Formula & Space group & System & Method & Remark & Result & experimental value \\
\hline
HfZr & #187 & (11$\bar{2}$0) surface plane, 7.9 Å thin film & PBEsol & - & average nearest-neighbour interatomic distance 2.997 Å; vertical distance between the film's topmost and bottommost nuclei 6.090 Å; minimum nearest-neighbour distance 2.973 Å & - \\
CoCu$_3$ & #221 & - & PBE & - & largest atomic spin magnetic moment 1.421 μ_B; enthalpy of mixing ΔH$_{mix}$ with respect to pure Fm$\bar{3}$m cobalt and Fm$\bar{3}$m copper 181.3 meV per atom & - \\
Ga3AlAs2N2 & Pm & - & RPBE & - & electronic density of states near the Fermi level (within about 0.4 eV) 0.060 states/eV per atom & - \\
CoCu$_2$Ni & #119 & (1 0 0) surface plane, 3.5 Å thin film & PBEsol & - & surface formation energy 2.11 J/m^2 & - \\
Hf$_3$O$_8$Zr & #38 & neutral missing hafnium atom (site 1 of 2), pure-element reservoirs, 24-atom supercell & PBEsol & - & formation enthalpy 16.58 eV & - \\
Al$_5$Cu$_2$ & #2 & (0 1 0) surface plane, 11.3 Å thin film & PBE+D3(BJ) & doubtful: it includes the strain energy of another functional's geometry & surface formation energy 1.44 J/m^2 & - \\
spinel Cr$_2$FeS$_4$ & - & neutral missing iron atom, pure-element reservoirs, 28-atom supercell & r2SCAN & - & formation enthalpy 0.97 eV & - \\
CoFeSi$_4$ & #12 & (1 0 0) surface plane, 12.3 Å thin film & WC & doubtful & electron work function 5.04 eV & - \\
CGePbTe & #160 & free-standing 2D crystal, 1 monolayer & rev-vdW-DF2 & - & average nearest-neighbour interatomic distance 2.279 Å; thickness d from the bottommost to the topmost atom 5.685 Å; unit cell dimension a 3.311 Å & - \\
GaIn$_5$N$_6$ & #157 & zinc substituting for indium (site 2 of 2), 1 out of 15 & WC & - & calculated E$_{LUMO}$ − E$_{HOMO}$ 0.000 eV & - \\
AgAlS$_2$ & #156 & scandium substituting for aluminum, 1 out of 9 & PBEsol & - & substitutional energy -1.87 eV & - \\
Hf$_2$NbO$_8$Ti & #12 & neutral missing hafnium atom, supercell of 36 atoms & LDA & - & average outward breathing displacement of the defect's nearest neighbours 0.127 Å; largest host-atom relaxation distance 0.209 Å & - \\
MgSiN2 & P3m1 & (11-20) surface, 9.3 Å film & PBEsol & - & electron affinity (EA) 2.97 eV & - \\
C$_4$Nb$_3$Zr & #166 & (11$\bar{2}$0) surface plane, 4.8 Å thin film & r2SCAN & - & electronic density of states near the Fermi level (within about 0.2 eV) 0.493 states/eV per atom & - \\
cubic Ag2O & Pn-3m & - & r2SCAN+D3(BJ)-ATM & - & atomic volume 17.7 Å³ per atom & volume 17.98 Å³/atom (diffraction) \\
GeBiSb3Te7 & P3m1 & neutral Sb vacancy (site 2 of 3), 36-atom cell, from the pure elements & MACE-MPA-0 (machine-learned potential) & doubtful: it includes the strain energy of another functional's geometry & formation enthalpy 0.75 eV & - \\
Cu2NCl & C2 & (100) surface, 4.7 Å film & PBEsol & - & electron affinity (EA) 6.30 eV & - \\
BPS4 & I222 & Ge substituting for P, 16.7% Ge & PBE+D3(BJ) & doubtful & M$_{tot}$ per cell 0.407 μ_B; largest atomic spin magnetic moment 0.029 μ_B & - \\
B2 ScAg & Pm-3m & (110) surface, 14.4 Å film & PBEsol & - & surface formation energy 1.29 J/m^2 & - \\
Bi$_2$SSb$_2$Te$_5$ & #1 & - & PBEsol+D3(BJ) & - & atomic volume 30.4 Å³ per atom & - \\
hcp Lu & - & (0001) surface plane, 21.9 Å thin film & PBE+D3(BJ) & - & electronic density of states near the Fermi level (within about 0.2 eV) 2.047 states/eV per atom & - \\
PSi$_7$ & #166 & long dopant–dopant distance & PBEsol & - & defect–defect interaction energy (negative if attractive) 0.044 eV & - \\
TaNb2WO8 & Cmm2 & Sb substituting for Nb (site 2 of 2), 25% Sb & PBEsol & - & unit cell dimension a 6.893 Å; length of lattice vector b 6.932 Å; unit-cell edge length c 5.973 Å; average distance from the dopant site to its 6 nearest neighbors 2.271 Å; volumetric strain based on volume per atom 3.256 % & - \\
YScInN3 & I4mm & (110) surface, 4.7 Å film & PBEsol & - & calculated electronic band gap 0.60 eV & - \\